First-principles data

Crystal & Space group & Case & experiment & Theory & Volume [Å³/atom] \\
\hline
InScS₂ & R3̄m & - & - & PET-OMAD-S (machine-learned potential) & 22 \\
InRh₇ & Fm3̄m & - & - & vdW-DF-cx & 14 \\
VCr7 & I4/mmm & - & - & HSE03 & 11 \\
ZnSe & P4₂/mnm & - & ZnSe (F-43m): volume = 22.55 Å³/atom (diffraction) & r2SCAN+D3(BJ)-ATM & 24 \\
Al₂NiRh & Fm3̄m & - & - & r2SCAN+rVV10 & 13 \\
PbSnHg₂As₄ & I4̄2m & - & - & HSE12s & 29 \\
Ta₂LiNaS₄ & P3̄m1 & ε_biax = -1.5% in the (0001) plane & - & PET-OMAD-S (machine-learned potential) & 16 \\
VRuCoSi3 & R3m & at 3 GPa & - & hybrid DFT (HSE06) & 14 \\
Ag & Fm3̄m & - & volume = 16.87 Å³/atom (diffraction) & optB86b-vdW & 17 \\
Al₂Cu₂SeSTe₂ & C2 & - & - & DFT-PBEsol & 23 \\
wurtzite InN & P6₃mc & - & volume = 15.39 Å³/atom (diffraction) & PET-OMAD-S+D3(BJ) (machine-learned potential) & 15 \\
AuCs₂Cl & Cmcm & - & - & DFT (r2SCAN) & 42 \\